Crystal, Space group, Method, Remark, Result, experiment
Zn2Hg2SSe2Te, Amm2, B1WC, doubtful: the gap is so narrow that the bands may be crossed or inverted, calculated direct band gap 0.083 eV, -
La₂Zn₁₇, "R3̄m, rhombohedral", DFT (PBEsol), -, formation energy from the elements -0.27 eV per atom, "formation enthalpy = -473 kJ/mol (give or take 0.036, at 298 K, by solution calorimetry in tin)"
Y₂GaInN₄, "Cmmm, orthorhombic", PET-OMAD-S (machine-learned potential), -, lowest zone-center optical phonon frequency (negative if imaginary) -139.2 cm-1, -
Fe₅GaSn₂, "I4/mmm, tetragonal", DFT (PBEsol), -, C11 199.1 GPa; C12 133.9 GPa; C13 141.3 GPa; C33 167.2 GPa; C44 104.4 GPa; isotropic Poisson ratio (VRH) 0.340, -